First-principles data

Calculations on chalcopyrite ZnSnAs2 (I-42d) with GGA-PBEsol yield an average volume per atom of 25 A^3/atom. In the lab, ZnSnAs2 (I-42d) shows a volume of 25.04 Å³/atom (diffraction).
Calculations on tetragonal YNi2Ge2 (P4/nmm) with GGA-PBEsol yield an average volume per atom of 15 A^3/atom.
With PBEsol+D3(BJ), we obtain for MgO an average volume per atom of 9 A^3/atom. Experiment gives it a volume of 9.35 Å³/atom (300 K, diffraction).
Calculations on tetragonal LaFe2Sn2 (I4/mmm) with GGA-PBEsol yield an average volume per atom of 21 A^3/atom.
Calculations on tetragonal AuInGeS4 (I-4) with GGA-PBEsol yield an average volume per atom of 22 A^3/atom.
With r²SCAN, we obtain for rhombohedral CsRbKCu3AsP (R3m) (1 + 1 superlattice) an average volume per atom of 27 A^3/atom.
Calculations on monoclinic In2GaAlSb2As2 (Cm) (2 + 2 superlattice) with r²SCAN yield an average volume per atom of 29 A^3/atom.
Calculations on tetragonal MnCo3 (P4/mmm) with MEAM (force field) yield an average volume per atom of 11 A^3/atom.
With PET-OMat-S (machine-learned potential), we obtain for Ir4SiGe (Pmc21) (1 + 1 superlattice) an average volume per atom of 14 A^3/atom.
With r²SCAN, we obtain for orthorhombic Hf3Zr3Ru4Ir2 (Pmma) (2 + 2 superlattice) an average volume per atom of 17 A^3/atom.
With GGA-PBEsol, we obtain for orthorhombic TiTaCo (Fmmm) an average volume per atom of 15 A^3/atom.
Calculations on rhombohedral Eu2Ir3Pt (R-3m) with r²SCAN yield an average volume per atom of 19 A^3/atom.
Calculations on tetragonal YScAu2Cd2 (P4mm) (4 + 4 superlattice) with r²SCAN yield an average volume per atom of 21 A^3/atom.
Calculations on rhombohedral MoSe2F (R-3m) with r²SCAN yield an average volume per atom of 19 A^3/atom.
Calculations on orthorhombic Ba2AgAuIn (Pmmm) (1 + 1 superlattice) with PET-MAD-S 1.6 (machine-learned potential) yield an average volume per atom of 31 A^3/atom.
Calculations on MoAs (P-6m2) with SCAN yield an average volume per atom of 16 A^3/atom.